DFT results

MACE-MPA-0 (machine-learned potential) gives In2AlP3 (P3m1) a cell volume per atom of 24.6 Å³ per atom. When InN (P63mc) is measured, the volume is 15.39 Å³/atom (diffraction). r2SCAN+rVV10 predicts that InN (indium(III) nitride) (P-6m2) has a cell volume per atom of 15.5 Å³ per atom. DFT (PBEsol) predicts that Ca3PSb (Pmm2) has a cell volume per atom of 33.7 Å³ per atom. PET-OMAD-S (machine-learned potential) gives ordered Sn0.75Si0.25O2 (C2/m) (-0.5% biaxial strain in the (001) plane) a cell volume per atom of 10.9 Å³ per atom. rev-vdW-DF2 predicts that TiNbMo2 (Imm2) (+1.6% biaxial strain in the (001) plane) has a cell volume per atom of 16.5 Å³ per atom. rev-vdW-DF2 predicts that Ge2Sc2S5 (P-3m1) has a cell volume per atom of 20.7 Å³ per atom. As measured, SiC (P63mc) has a volume of 10.36 Å³/atom (6-layer polytype, diffraction). non-SCC DFTB (tight binding) gives moissanite-6H (silicon carbide) a cell volume per atom of 10.5 Å³ per atom. PET-OMAD-S (machine-learned potential) gives ordered HgS0.5Se0.5 (P3m1) a cell volume per atom of 27.0 Å³ per atom. When unstrained MgSiO3 (Pbca) is measured, the volume is 10.41 Å³/atom (diffraction). MACE-MPA-0 (machine-learned potential) predicts that MgSiO3 (magnesium metasilicate) (R3c) (-2.4% uniaxial strain along [1-100]) has a cell volume per atom of 8.6 Å³ per atom. MACE-MPA-0 (machine-learned potential) predicts that Nb2Ti3N5 (I4/mmm) has a cell volume per atom of 10.1 Å³ per atom. In experiments on LaS (Fm-3m), the volume is 25.08 Å³/atom (diffraction). DFT-LDA predicts that rock salt lanthanum monosulfide has a cell volume per atom of 24.0 Å³ per atom. MACE-MPA-0+D3(BJ) (machine-learned potential) gives NaCrO2 (sodium chromite) (C2/m) a cell volume per atom of 10.6 Å³ per atom.